Computed values

Q: What does r²SCAN give for SnGe6Si (space group R3m, #160) ((11-20)-plane biaxial strain: -1%)?
A: The density of electronic states g(E) within roughly 0.2 eV on either side of the Fermi level is 0.012 states/eV per atom.

Task: estimate the GGA-PBE result for Mg2HfSnO6 (space group R3, #146).
Answer: bulk elastic modulus 157 GPa

Q: What does GGA-PBEsol give for Al5PAs3Sb (space group R3m, #160)?
A: The volume is 24 Å3/atom.

Q: What does GGA-PBE give for Ga2AlN3 (space group P3m1, #156)?
A: The calculated E_gap is 2.5 eV.
Experimentally, Ga2AlN3 (alloy, P63mc) has a band gap of 4.09 eV (film, photoluminescence peak).

Q: What does GGA-PBEsol give for CdPbTe2 (space group P3m1, #156) (remark: doubtful)?
A: The direction-averaged hole mass m_h (harmonic mean) is 0.436 m_0.

Task: estimate the rigid-ion Morse (force field) result for lithium aluminum oxide (LiAlO2) (space group P6_3/mmc, #194) (remark: without LO-TO splitting).
Answer: highest phonon wavenumber at q = 0 (without LO–TO splitting) 1147 1/cm

Q: What does GGA-PBE give for delafossite AgTaN2?
A: The effective mass of electrons is 0.35 m_0.

Task: estimate the r²SCAN result for Ta4WN5 (space group P-6m2, #187).
Answer: heat of formation -1.1 eV per atom

Q: What does GGA-PBE give for CaCuOS (space group Pmmm, #47) (at 1.5 GPa) (remark: doubtful)?
A: The density of electronic states g(E) within roughly 0.2 eV on either side of the Fermi level is 0.246 states/eV per atom.

Q: What does PBE+D3(BJ) give for cobalt iodide (CoI2) (space group P4/mmm, #123) (remark: not the ground state; doubtful)?
A: The volume is 36 Å3/atom.

Task: estimate the GGA-PBEsol result for defect chalcopyrite cadmium thiogallate (space group I-4, #82).
Answer: volume 22 Å3/atom
Measurements on CdGa2S4 (I-4) find a volume of 22.37 Å³/atom (diffraction).

Task: estimate the MACE-MPA-0 (machine-learned potential) result for BaZrGe2 (space group Pmn2_1, #31) (-2% [010] uniaxial strain).
Answer: strain energy per atom 2.179 meV atom⁻¹ and σ_uniaxial (tensile > 0) -1.441 GPa